Simulation summary

Ni12LaB6 (R-3m, No. 166)
functional: DFT-PBE
E_f: -0.40 eV per atom

PbLaCa2 (P4/mmm, No. 123)
functional: DFT-r2SCAN
largest atomic magnetic moment: 0.16 Bohr magnetons
spontaneous magnetization: 0.04 T
absolute spin polarisation at the Fermi level: 46 %
FM stabilisation energy against the most favourable competing order: 1.7 meV per magnetic atom

Gd5Rb17O16 (P-1, No. 2)
functional: DFT-r2SCAN
remark: the magnetic order is undecided
largest atomic magnetic moment: 6.79 Bohr magnetons
spontaneous magnetization: 0.00 T
FM stabilisation energy against the most favourable competing order: -1 meV per magnetic atom

KLuS2 (P63/mmc)
functional: DFT-r2SCAN
G: 32 GPa
tensile modulus: 80 GPa

YAsTe (Pnma, No. 62)
functional: DFT-HSE06
theoretical minimum direct band gap: 0.60 eV

CaH2F4 (Fddd, No. 70)
functional: AFQMC on cohesion (against r2SCAN)
cohesive energy correction ΔE_coh from AFQMC: -0.06 eV per atom

Ni2O3 (C2/m, No. 12)
functional: r2SCAN+U
largest atomic magnetic moment: 1.56 Bohr magnetons
spontaneous magnetization: 0.75 T
absolute spin polarisation at the Fermi level: 100 %
FM stabilisation energy against the most favourable competing order: 7.4 meV per magnetic atom

Co2Mn3O8 (R3m)
functional: DFT-r2SCAN
average volume per atom: 10.2 A^3/atom
measured: Co2Mn3O8 (Pmn21): volume = 10.16 Å³/atom (diffraction)

PuSI (Pmmn)
functional: r2SCAN+rVV10
E_f: -1.78 eV per atom

Mn2Gd2I (P6_3/mmc, No. 194)
functional: PET-OMat, Reuss's bound at 300 K (on a structure that the potential relaxed and DFT didn't)
Reuss bulk modulus at room temperature from a machine-learning interatomic potential: 45 GPa

BiRbF6 (R-3, No. 148)
functional: DFT-HSE06
E_f: -2.26 eV per atom

CuNaCl2 (I-42d, No. 122)
functional: DFT-PBE
average volume per atom: 24.6 A^3/atom

KAuS2 (Pbam), no spin
functional: DFT-r2SCAN
incompressibility: 26 GPa

SrLaTaO5 (Cmc21)
functional: r2SCAN+rVV10
net magnetization: 0.00 Bohr magnetons per atom

cubic perovskite AgNiF3 (Pm-3m), start: HSE06
functional: spin-polarised G0W0@HSE06 (with PBE+U's spin-orbit coupling added)
Eg (HSE06+G0W0+SOC): 4.93 eV
CBM spin splitting (G0W0+SOC, HSE06 starting point): 0.00 eV

monoclinic MoO2
functional: DFT-r2SCAN
calculated density: 6.47 g/cm^3
energy relative to the most stable decomposition products: -105 meV/atom
E_coh per atom: 5.88 eV per atom
DOS(EF): 0.16 per eV per atom
measured: density = 6.44 g/cm³ (monoclinic), cohesive energy = 6.03 eV per atom (atomization enthalpy at 298 K, from measured heats, thermochemical cycle)